Task: estimate the r²SCAN+D3(BJ) result for XeBr2 (#139).
Answer: mean atomic volume 47 Å³/atom

Task: estimate the r²SCAN+rVV10 result for HfFeIrIn (#216) (+2.4% equibiaxial strain in (110)).
Answer: mean atomic volume 16 Å³/atom

Task: estimate the r2SCAN result for MgLaCu2Ge2 (#164).
Answer: mean atomic volume 18 Å³/atom

Task: estimate the PBEsol result for ScTe (P63/mmc).
Answer: mean atomic volume 24 Å³/atom
Measurements on it find a volume of 24.71 Å³/atom (293 K, diffraction).

Task: estimate the r2SCAN result for Li2InGaSe4 (#82) (at a pressure of 1.5 GPa).
Answer: mean atomic volume 24 Å³/atom

Q: What does r2SCAN give for B1 InP (-1.5% strain applied along the [111] axis)?
A: The mean atomic volume is 21 Å³/atom.
Measurements on unstrained InP (F-43m) find a volume of 25.41 Å³/atom (diffraction).

Task: estimate the PBEsol result for NbMo5Ir2 (P-4m2).
Answer: mean atomic volume 15 Å³/atom

Q: What does PBEsol give for CsRb3Tl2Ag2Te4 (#6)?
A: The mean atomic volume is 37 Å³/atom.